DFT results

[DFT-PBEsol] SnZrBa2O6 in P4/mmm, no. 123, +1.2% isotropic strain within the (001) plane: calculated Eg = 2.25 eV [observed: unstrained BaZr0.5Sn0.5O3 (alloy, Pm-3m): band gap 4.2 eV (UV-vis diffuse reflectance at room temperature)]
[SevenNet-0 (machine-learned potential)] Mn2PdZn in P4/mmm: Voigt–Reuss–Hill shear modulus = 25.77 GPa, VRH Young's modulus = 71.09 GPa
[DFT-PBEsol] AlSc5N6 in P-3m1, no. 164: second-order elastic constant C44 = 152.9 GPa, Poisson's ratio from the Hill-averaged bulk and shear moduli = 0.207, speed of sound (longitudinal, polycrystalline) = 9.945 km s⁻¹, aggregate shear-wave velocity VS = 6.045 km s⁻¹, Debye characteristic temperature from elastic data = 903.1 K
[DFT-PBE] ZnMg3Se4 in P3m1, no. 156: calculated lowest direct bandgap = 1.993 eV
[DFT-PBEsol] arsenopyrite iron arsenic sulfide, +2.25% shear deformation between [100] and [010]: E_strain = 3.106 meV per atom, shear stress = 3.184 GPa
[PET-OMAD-S (machine-learned potential)] RuNiCu in Fmm2, at 15 GPa: volume per atom = 11.3 Å^3/atom
[GW (G0W0@PBEsol)] AlBAs2 in R3m, +3% uniaxial strain along [0001]: calculated lowest direct bandgap = 1.301 eV
[rev-vdW-DF2] SnZnO2 in P4mm, no. 99: calculated Eg = 1.51 eV
[DFT-PBEsol] Al2AsSb in P-4m2, no. 115, -2% [100] uniaxial strain: volume per atom = 25.7 Å^3/atom
[rSCAN] Sn5MgO6 in Pm: hole conductivity effective mass (directional harmonic mean) = 0.860 m0
[r2SCAN+rVV10] Cu5Zn3O8 in P4mm, no. 99: magnetic moment per atom = 0.07 μ_B/atom
[DFT-PBEsol] TiHfPb2O6 in R3m, no. 160: lattice parameter a = 5.680 Å, cell parameter along the c axis = 14.07 Å, mass density = 9.335 g/cm³, average nearest-neighbor distance = 2.061 Å, smallest first-neighbour distance of hafnium = 2.006 Å, longest Hf bond length in the first coordination shell = 2.143 Å